Computed values

In the lab, KN3 (I4/mcm) shows a bulk modulus of 18.6 GPa (powder, X-ray equation of state). PET-OMat-S+D3(BJ) (machine-learned potential) gives KN3 [R-3m] an incompressibility of 19 GPa.

PET-MAD-S 1.6 (machine-learned potential) predicts that Ni2B [I4/mcm] (-1% (001) biaxial strain) (remark: without LO-TO splitting) has a highest Γ-point phonon frequency of 497 cm-1.

GGA-PBEsol gives TlAu5 [Cmmm] a Debye temperature from elastic constants of 118.1 K.

rSCAN gives IrCdRbBr4Cl2 [C2] (ε_biax = +3.6% in the (100) plane, all other strains zero) a computed band gap of 2.20 eV.

HSE predicts that Pb4Se3Te [C2/m] has a D_calc of 8.091 g/cm^3, an average nearest-neighbor distance of 3.108 angstrom, a cell length a of 14.68 angstrom, a b lattice parameter of 4.423 angstrom, a cell parameter along the c axis of 7.658 angstrom and a conventional unit-cell parameter β of 99.97 °.

OFR2 gives Ga2Zn2Ba2Sr [R-3m] (remark: doubtful: it includes the strain energy of another functional's geometry) a formation energy per atom of -0.35 eV per atom.

As measured, unstrained Ta2Se (P4/nmm) has a = 3.375, c = 9.832 Å (diffraction). r2SCAN+D3(BJ) gives Ta2Se [P4/nmm] (+3% biaxial strain in the (001) plane) a cell length a of 3.464 angstrom, a cell parameter along the c axis of 9.724 angstrom, a D_calc of 12.54 g/cm^3, an average nearest-neighbor distance of 2.731 angstrom, a shortest Se–neighbor distance in the first coordination shell of 2.712 angstrom and a maximum distance from Se to its first-shell neighbors of 2.771 angstrom.

GGA-PBEsol predicts that NaCsPH [P3m1] has a c33 of 19.87 GPa, a c44 of 8.61 GPa, a VRH Poisson's ratio of 0.254, a longitudinal wave speed cL in a polycrystal of 3.140 km s⁻¹, an isotropic aggregate VS of 1.804 km s⁻¹ and a Debye temperature from elastic constants of 200.8 K.

BEEF-vdW gives GaIn2Sc4N7 [R3m] (remark: doubtful: it includes the strain energy of another functional's geometry) a formation energy per atom of -0.94 eV per atom.

TM predicts that AlGaNP [R3m] (+1% (0001) biaxial strain) has a strain energy per atom of 1.953 meV atom⁻¹ and a half-trace of the in-plane stress tensor (compression negative) of 2.227 GPa.

r²SCAN predicts that PbHgCl6 [R-3] (lattice fixed to that of HgSnCl6) has an average nearest-neighbor distance of 2.568 angstrom and an average nearest-neighbor distance at the 6-coordinate Pb site of 2.554 angstrom.

r2SCANh predicts that Mo2CaO4 [I4_1/amd] (uniaxial strain ε = +3.6% along [100]) has a computed band gap of 1.80 eV.

HSE predicts that AlWNb6 [Pm-3] has a computed band gap of 0.00 eV.

OFR2 gives HgBa3N2O [P4/mmm] (remark: doubtful: it includes the strain energy of another functional's geometry) a formation energy per atom of -1.10 eV per atom.

r2SCAN+D4+SOC gives BaSr3S4 [Pm-3m] a V/N of 28.9 Å³ per atom.

SevenNet-l3i5 (machine-learned potential) gives Au2Sr2SSeF2 [P4mm] a lowest optical phonon frequency at Γ (imaginary shown as negative) of -94.57 cm-1.